Simulation summary

Sr2RuNbO6 (space group I4/m) (-1.5% biaxial strain in the (001) plane, other dimensions held) was studied in MACE-MPA-0 (machine-learned potential), where its strain energy equals 6.177 meV/atom and its ⟨σ∥⟩ (tension positive) equals -5.249 GPa.

Sb2V2P3Cl3 (space group Pmm2, no. 25) was studied in DFT-PBEsol, where its magnetic moment per atom equals 0.39 μB per atom.

ordered Zr0.5Ti0.5C (space group C2/m, no. 12) was studied in PET-OMAD-S (machine-learned potential) (remark: without LO-TO splitting), where its maximum zone-center phonon frequency (no LO-TO splitting) equals 720 1/cm.

SrHfRu2Ge2 (space group Pmn21) (+1% uniaxial strain along [010]) was studied in PET-OMAD-S (machine-learned potential), where its V/N equals 18.4 Å³ per atom.

shandite (Ni3Pb2S2) (+3% biaxial strain in the (0001) plane) was studied in DFT-PBE (remark: doubtful), where its strain energy equals 8.017 meV/atom.

AuInNCl (space group R3m) was studied in PET-OMat-S (machine-learned potential) (remark: doubtful: it includes the strain energy of another functional's geometry), where its E_f equals 0.24 eV per atom.

CsTlHfF6 (space group P3m1, no. 156) was studied in GW (G0W0@PBE), where its computed bandgap energy equals 8.81 eV.

Ga3AlPSb3 (space group Cm, no. 8) was studied in PET-OMAD-S (machine-learned potential), where its E_f equals -0.17 eV per atom.

SnReSe4 (space group P3m1, no. 156) (at 0.5 GPa) was studied in DFT-PBE, where its DOS within ~0.2 eV of EF equals 0.486 states/eV per atom, its spin polarization near the Fermi level equals 57.86 % and its maximum site-projected spin moment equals 1.038 μ_B.

An isolated sheet of ScBiTa2O4S4 was studied in DFT-PBEsol, where its directionally averaged hole effective mass (harmonic mean) equals 0.492 m0.

Within DFT-PBEsol, Ca2TiFeO6 (space group P4/mmm, no. 123) is found to have a cell parameter a of 5.291 angstrom, a unit-cell edge length c of 3.819 angstrom, a crystallographic density Dx of 4.348 g/cm^3 and a mean NN distance of 2.017 angstrom.

Within PET-OMat-S (machine-learned potential), Nb2TaPdSi4 (space group Pm, no. 6) (remark: without LO-TO splitting) is found to have a maximum zone-center phonon frequency (no LO-TO splitting) of 370 1/cm.

Within LAK, NbCrC (space group P4/nmm) is found to have a computed bandgap energy of 0.00 eV.

Within DFT-r2SCAN, Ni3Ag3Sn2 (space group P4mm) (at 2 GPa) is found to have a DOS within ~0.2 eV of EF of 0.529 states/eV per atom.

Within DFT-PBEsol, InBNP (space group P3m1, no. 156) is found to have a crystallographic density Dx of 5.166 g/cm^3, a mean NN distance of 1.815 angstrom, a cell parameter a of 3.340 angstrom, a unit-cell edge length c of 5.677 angstrom and an average distance from the In site to its 3 nearest neighbors of 2.137 angstrom.

MgCd2HgSe4 (space group Cm, no. 8) was studied in DFT-r2SCAN, where its average distance from the Se site to its 4 nearest neighbors equals 2.644 angstrom.

Within DFT (LDA), BaCu (space group P63/mmc) is found to have a DOS within ~0.2 eV of EF of 0.647 states/eV per atom.

Within rev-vdW-DF2, In3Cu5O4 (space group Cm, no. 8) is found to have an E_f of -0.54 eV per atom.

Within DFT-r2SCAN, L10 NiFe (at 15 GPa) is found to have a DOS at EF of 0.520 states/eV per atom, a mean Fermi speed of 5.693 10⁵ m/s, a spin polarization near the Fermi level of -53.39 % and a maximum site-projected spin moment of 2.855 μ_B. In the lab, Fe0.5Ni0.5 (alloy, Fm-3m) at ambient pressure shows an ordered moment of 2.6 μB (for Fe, neutron diffraction and magnetometry).

alpha-quartz silica was studied in MACE-MPA-0 (machine-learned potential), where its V/N equals 13.4 Å³ per atom. When it is measured, the volume is 12.55 Å³/atom (diffraction).

hafnium (space group P6/mmm, no. 191) was studied in DFT-PBE, where its DOS within ~0.2 eV of EF equals 0.852 states/eV per atom, its VRH shear modulus G equals 61.17 GPa, its Hill-averaged Young's modulus equals 154.5 GPa, its total energy relative to the hexagonal close-packed (A3) phase equals 44.37 meV/atom, its νH equals 0.263 and its polycrystalline longitudinal sound velocity equals 3.778 km/s. As measured, Hf (P63/mmc) has a Young's modulus of 141 GPa (97.0 wt% Hf, 2.8 wt% Zr) and a Poisson's ratio of 0.29 (298 K). As measured, Hf (hcp, P63/mmc) has a shear modulus of 54.2 GPa (293 K) and a longitudinal speed of sound of 3671 m/s, or 3.671 km/s (293 K).

Sn3GeO8 (space group Immm) (+1.5% uniaxial strain along [010]) was studied in DFT-PBE, where its strain energy equals 2.154 meV/atom and its applied uniaxial stress (σ > 0 for tension) equals 4.083 GPa.

Within DFT-PBEsol, silicon diselenide (space group P3121, no. 152) (-1% biaxial strain in the (0001) plane) is found to have a V/N of 24.2 Å³ per atom. In experiments on unstrained SiSe2 (Ibam), the volume is 28.25 Å³/atom (diffraction).

ordered Ge0.25Si0.75O2 (space group P3, no. 143) (+1.6% uniaxial strain along [0001], other dimensions held) was studied in PBE+D3(BJ), where its electron effective mass equals 0.62 m0.

CaF2-type platinum dialuminide was studied in DFT-PBE, where its DOS within ~0.2 eV of EF equals 0.398 states/eV per atom and its mean Fermi speed equals 9.893 10⁵ m/s.

cubic zirconia (space group Fm-3m, no. 225) (at 6 GPa) was studied in DFT-PBE, where its cell parameter a equals 5.075 angstrom, its crystallographic density Dx equals 6.262 g/cm^3, its mean NN distance equals 2.197 angstrom, its smallest first-neighbour distance of zirconium equals 2.197 angstrom, its d_max from Zr to its first coordination shell equals 2.197 angstrom and its change in cell volume equals -2.385 %. When ZrO2 (cubic fluorite, Fm-3m) at ambient pressure is measured, the density is 6.09 g/cm³. When ZrO2 (fluorite, Fm-3m) at ambient pressure is measured, a = 5.07 Å.

ScPO4 (space group I-4) (+0.8% biaxial strain in the (001) plane) was studied in DFT-r2SCAN (remark: doubtful), where its electron effective mass equals 0.73 m0.

NaI (space group Fm-3m) was studied in DFT-r2SCAN, where its Tm equals 827.1 K. Measurements on NaI (Fm-3m) find a melting point of 661 °C (rock-salt).

Within PET-OMat-S (machine-learned potential), Fe2CoPd2Ni3 (space group Pmm2) is found to have a VRH shear modulus G of 80.88 GPa and a Hill-averaged Young's modulus of 202.0 GPa.

NaBi2 (space group Fd-3m, no. 227) was studied in DFT (LDA) (remark: doubtful), where its DOS within ~0.2 eV of EF equals 0.636 states/eV per atom.

Ba3SrTa2O9 (space group P-3m1, no. 164) (-2% biaxial strain in the (11-20) plane) was studied in DFT-PBEsol, where its directionally averaged hole effective mass (harmonic mean) equals 1.528 m0, its strain energy equals 8.020 meV/atom and its ⟨σ∥⟩ (tension positive) equals -4.167 GPa.

GaBP2 (space group P-4m2, no. 115) was studied in r²SCAN+D3(BJ), where its electron effective mass equals 0.26 m0.